{"formula": "Ba5S15Ta4", "sg": "R-3m, no. 166", "xc": "HSEsol", "calculated E_g [eV]": 0.72}
{"formula": "CsS4TlY2", "sg": "P2/m, no. 10", "xc": "HSEsol", "calculated E_g [eV]": 2.40}
{"formula": "EuNi2Si2", "sg": "I4/mmm, no. 139", "xc": "DFT (r2SCAN)", "calculated E_g [eV]": 0.00}
{"formula": "BaRb2SnTe4", "sg": "I-42m, no. 121", "xc": "r²SCAN+rVV10", "calculated E_g [eV]": 1.31}
{"formula": "F6MgZr", "sg": "Pn-3, no. 201", "xc": "hybrid DFT (HSE06)", "calculated E_g [eV]": 9.20}
{"formula": "ordered Bi2Te1.5Se1.5", "sg": "R-3m, no. 166", "xc": "hybrid DFT (HSE06)", "calculated E_g [eV]": 0.98}
{"formula": "BF5HNa", "sg": "Cc, no. 9", "xc": "hybrid DFT (HSE06)", "calculated E_g [eV]": 10.17}
{"formula": "AuNa4Sb2", "sg": "R-3m, no. 166", "xc": "DFT (r2SCAN)", "calculated E_g [eV]": 0.00}
{"formula": "CsSbF6", "sg": "R-3m", "xc": "PBE0", "calculated E_g [eV]": 8.68}
{"formula": "Ra2Sn", "sg": "Pnma, no. 62", "xc": "DFT (r2SCAN)", "calculated E_g [eV]": 0.16}
{"formula": "Co2Cs2O5", "sg": "P6_3, no. 173", "xc": "r²SCAN+U", "calculated E_g [eV]": 1.72}
{"formula": "rhombohedral Cr2S3", "sg": "R-3, no. 148", "xc": "hybrid DFT (HSE06)", "calculated E_g [eV]": 1.32, "lab value": "band gap 0.98 eV (powder, UV-Vis absorption)"}
{"formula": "NiPd8Al", "sg": "Cmmm", "xc": "DFT (PBE)", "calculated E_g [eV]": 0.00}
{"formula": "CaCl3K", "sg": "R3c, no. 161", "xc": "DD-RSH-CAM", "calculated E_g [eV]": 9.12}
{"formula": "roquesite (CuInS2)", "xc": "hybrid DFT (HSE06)", "calculated E_g [eV]": 1.29, "lab value": "band gap 1.5 eV (chalcopyrite, 298 K)"}
{"formula": "chalcopyrite InLiTe2", "xc": "hybrid DFT (HSE06)", "calculated E_g [eV]": 2.28, "lab value": "band gap 1.46 eV (chalcopyrite)"}